Computed values

VRuIrGa [F-43m], at 1.5 GPa by DFT-HSE06 → V/N 13.4 Å³/atom
zincblende zinc selenide [No. 216] by N12-SX → V/N 22.8 Å³/atom [measured: volume 22.55 Å³/atom (diffraction)]
Ta3NbVN5 [P3m1] by r2SCAN+SOC → N(E) within ~0.2 eV of EF 0.045 states/eV per atom
MoSi2-type Ti2Pd, biaxially strained by -1.5% in the (100) plane by PET-OMat-S (machine-learned potential) → E_strain 3.625 meV atom⁻¹, average of the two in-plane principal stresses (tension taken as positive) -2.405 GPa
tetragonal Ba2SrZn [No. 123] by PET-MAD-S 1.6 (machine-learned potential) (remark: without LO-TO splitting) → highest Γ-point phonon frequency 99 cm^-1
cubic Ti3Pt [No. 223], (111) plane strained biaxially by +2%, remaining dimensions unchanged by DFT (LDA) → calculated bandgap energy 0.00 eV [measured: unstrained Ti3Pt (A15, Pm-3n): band gap 0 eV (a metal, no gap)]
monoclinic NaI2 [No. 12] by DFT-r2SCAN (remark: without LO-TO splitting) → highest Γ-point phonon frequency 176 cm^-1
tetragonal Zn2SnS4 [No. 82] by SevenNet-l3i5+D3(BJ) (machine-learned potential) → V/N 21.8 Å³/atom
tetragonal TiV2Mn3 [No. 123] by DFT-PBEsol → frequency of the lowest Γ-point optical mode (negative values denote imaginary frequencies) 120.1 cm^-1
KRhTe2 [P-3m1] by DFT-HSE06 → calculated bandgap energy 0.97 eV
rhombohedral SrB2PtO6 [No. 148], biaxially strained by +1% in the (11-20) plane by PET-MAD-S 1.6 (machine-learned potential) → E_strain 1.424 meV atom⁻¹, average of the two in-plane principal stresses (tension taken as positive) 1.919 GPa
trigonal Sn3S2Se4 [No. 156] by HSEsol+SOC → calculated bandgap energy 0.99 eV
rhombohedral Mg3AlGaSe6 [No. 160], +1.5% [1-100] uniaxial strain by r2SCAN+D3(BJ) → V/N 24.2 Å³/atom
trigonal Zn3Be3Se5Te [No. 156] by DFT-r2SCAN → density 4.947 g/cm3, average nearest-neighbor distance 2.314 Å, cell parameter a 3.892 Å, c 19.08 Å, mean distance between the beryllium site and the 4 closest atoms 2.331 Å
HgPb3Se3Te [R3m] by DFT-PBEsol → heat of formation -0.30 eV atom⁻¹
orthorhombic Ca3SeTe2 [No. 71] by vdW-DF3-opt2 → hole conductivity effective mass (directional harmonic mean) 0.337 m_e
Al3As2Bi [Imm2], on the lattice of Al3As2Sb by N12 (remark: without LO-TO splitting) → highest Γ-point phonon frequency 370 cm^-1
rhombohedral YPdZn4 [No. 160] by SevenNet-l3i5 (machine-learned potential) → frequency of the lowest Γ-point optical mode (negative values denote imaginary frequencies) 68.50 cm^-1
orthorhombic GeSi9 [No. 44] by PET-OMAD-S (machine-learned potential) → K0 86 GPa
orthorhombic TiAu5 [No. 65] by EAM (force field) → V/N 17.3 Å³/atom
trigonal Cd3PbSTe3 [No. 156], same cell size and shape as Cd3HgSTe3 by DFT-HSE06 → calculated minimum direct band gap 1.655 eV
orthorhombic Cu2InGaSe2S2 [No. 42], -2.25% [010] uniaxial strain by SevenNet-0 (machine-learned potential) → V/N 21.9 Å³/atom
rhombohedral Cd4SSeTe2 [No. 160] by DFT-PBEsol (remark: doubtful) → c-axis phonon thermal conductivity κph at T = 300 K 2.632 W/(m K)
InGaSe2Te [Cm], -0.75% biaxial strain in the (001) plane by r2SCAN+D3(BJ) (remark: without LO-TO splitting) → highest Γ-point phonon frequency 301 cm^-1
FrPb2F5 [I4/mmm] by PET-MAD-S 1.6 (machine-learned potential) → frequency of the lowest Γ-point optical mode (negative values denote imaginary frequencies) 52.13 cm^-1
La2GaSi3 [C2] by DFT-HSE06 → V/N 21.9 Å³/atom
tetragonal In4P2AsSb [No. 115] by DFT-r2SCAN → cell parameter a 4.328 Å, c 12.22 Å, density 5.207 g/cm3, average nearest-neighbor distance 2.621 Å
hexagonal AlCu [No. 191], -1.2% [1-100] uniaxial strain by HSEsol → N(E) within ~0.2 eV of EF 0.248 states/eV per atom, E_strain 0.394 meV atom⁻¹, uniaxial normal stress (compression negative) -1.459 GPa
CsOsF6 [R-3], +1.5% uniaxial strain along [1-100] by DFT-PBEsol → net magnetization 0.38 μ_B/atom
tetragonal LaW2Si2C [No. 123] by DFT-r2SCAN → c-axis resistivity–mean free path product 20.46 10⁻¹⁶ Ω m²
Ruddlesden-Popper barium orthostannate [No. 139] by WC → calculated bandgap energy 2.75 eV
In3Al2P5 [I-4m2] by HISS → calculated bandgap energy 2.38 eV [measured: In3Al2P5 (alloy, P63mc): band gap 2.23 eV (nanostructure, 300 K, photoluminescence)]